Computed values

Formula	Space group	System	Theory	Remark	Result	measured
Pr6Fe13In	I4/mcm	-	DFT-r2SCAN	-	density 7.04 g/cm³; energy above competing phases 32 meV/atom; states at Fermi level 0.83 per eV per atom	-
silver hexathiohypodiphosphate	P312, #149	-	r²SCAN+rVV10	-	energy of formation -0.20 eV/atom	-
VBr3	P-1	-	r²SCAN+U	the magnetic order is undecided	largest atomic moment 1.87 μB; magnetisation 0.20 T; lead of parallel spins over the best other order 0.0 meV per magnetic atom	-
RbCd4As3	R-3m	-	DFT-r2SCAN	-	volume 27.3 Å³/atom	volume 26.70 Å³/atom (200 K, diffraction)
lanthanum(III) selenide	P-3m1, #164	-	DFT-r2SCAN	-	electronic permittivity by r2SCAN 7.01	-
CsCd2Se3	C2, #5	-	r²SCAN+rVV10	-	net moment 0.00 μB/atom	-
K2AgI	R-3m, #166	-	r²SCAN+rVV10	-	density 3.12 g/cm³; energy above competing phases 159 meV/atom; cohesive energy 2.30 eV/atom	-
Sm2Ti2O5S2	I4/mmm	-	DFT-r2SCAN	-	volume 15.3 Å³/atom	volume 15.22 Å³/atom (diffraction)
Bi4Te3S3	R3m, #160	-	r²SCAN+D4	-	volume 30.6 Å³/atom	-
manganese(IV) selenite	P2_1/c, #14	-	DFT-r2SCAN	-	largest atomic moment 2.48 μB; magnetisation 0.00 T; lead of parallel spins over the best other order -1 meV per magnetic atom	-
Fe(OH)F	Pnma	double counting: following, kelvin: 600	PBEsol+DMFT at 600 K, paramagnetic	-	paramagnet's gap by DMFT 3.7 eV; paramagnet's largest lasting local moment along one axis by DMFT 3.9 μB; largest instantaneous local moment along one axis by DMFT 3.91 μB	-
K4Na5Rh2O9	P-1, #2	-	DFT-r2SCAN	-	volume 15.1 Å³/atom	-
Na2CdIrO4	C2/m	-	DFT-r2SCAN	-	volume 11.9 Å³/atom	-
lithium hexafluorosilicate	P4_2/m, #84	-	DFT-r2SCAN	-	net moment 0.00 μB/atom	-
Hf7Ti3O20	P-1, #2	-	DFT-HSE06	-	computed band gap 4.94 eV	-
vanadium(III) chloride	P-1, #2	bands: r2scan, kelvin: 600	r²SCAN+DMFT on the frontier bands at 600 K, paramagnetic	-	paramagnet's gap by DMFT on the frontier bands 2.8 eV; paramagnet's lasting local moment along one axis by DMFT on the frontier bands 2 μB; instantaneous local moment along one axis by DMFT on the frontier bands 2 μB	VCl3 (R-3): band gap 2.08 eV (film, 1 layer, 4.3 K, scanning tunnelling spectroscopy)
CoS	R-3m	-	DFT-r2SCAN	-	largest atomic moment 1.09 μB; magnetisation 0.00 T; size of the spin polarisation at Fermi level 0.0 %; lead of parallel spins over the best other order -46 meV per magnetic atom	-
FeNi3Al2	P-3m1, #164	-	DFT-r2SCAN	-	density 6.80 g/cm³; energy above competing phases 24 meV/atom; cohesive energy 4.77 eV/atom; states at Fermi level 0.62 per eV per atom	-
SrGaSiH	P6_3mc, #186	-	DFT-HSE06	-	computed band gap 0.40 eV	-
CsFe2O4	C2, #5	-	r²SCAN+U	-	net moment 0.00 μB/atom	-
GdMgTl	P63mc	-	r²SCAN, from the Fermi surface	-	mean plasma frequency 2.05 eV	-
CsCuBeCl4	I-4, #82	-	DFT-PBE	-	volume 29.8 Å³/atom	-
Na2PtH3	P4/mmm, #123	-	DFT-HSE06	-	computed band gap 1.62 eV	-
MnCo3	P63/mmc	-	DFT-r2SCAN	-	largest atomic moment 3.37 μB; magnetisation 2.22 T; size of the spin polarisation at Fermi level 71 %; lead of parallel spins over the best other order 38 meV per magnetic atom	Co0.75Mn0.25 (alloy, Fm-3m): ordered moment 0.6 μB (for Co, average moment), saturation moment per atom 0.5 μB (magnetisation)
Ba3Si4B4O17	C2/c, #15	-	DFT-r2SCAN	-	net moment 0.00 μB/atom	-
BaZnF4	Cmc21	-	r²SCAN+rVV10	-	bulk modulus 63 GPa	-
Li2FeF4	C2/m, #12	-	r²SCAN+U	the magnetic order is undecided	net moment 0.57 μB/atom	-
Na2BeO2	Ibam	-	DFT-r2SCAN	-	volume 10.1 Å³/atom	Na2BeO2 (P21): volume 11.89 Å³/atom (diffraction)
beta-iron(II) selenide	P4/nmm, #129	-	r²SCAN linear response, mean field	-	mean-field Néel temperature by linear response 481 K	-
double perovskite LiNd2OsO6	-	-	DFT-r2SCAN	-	shear modulus 60 GPa; Young's modulus 156 GPa	-
magnesium borohydride	P4_2nm, #102	-	DFT-r2SCAN	-	density 0.95 g/cm³; energy above competing phases 31 meV/atom; cohesive energy 3.20 eV/atom	density 0.987 g/cm³ (δ)
ScCrO2(OH)2	Fdd2	-	DFT-r2SCAN	-	largest atomic moment 2.42 μB; magnetisation 0.00 T; lead of parallel spins over the best other order -6 meV per magnetic atom	-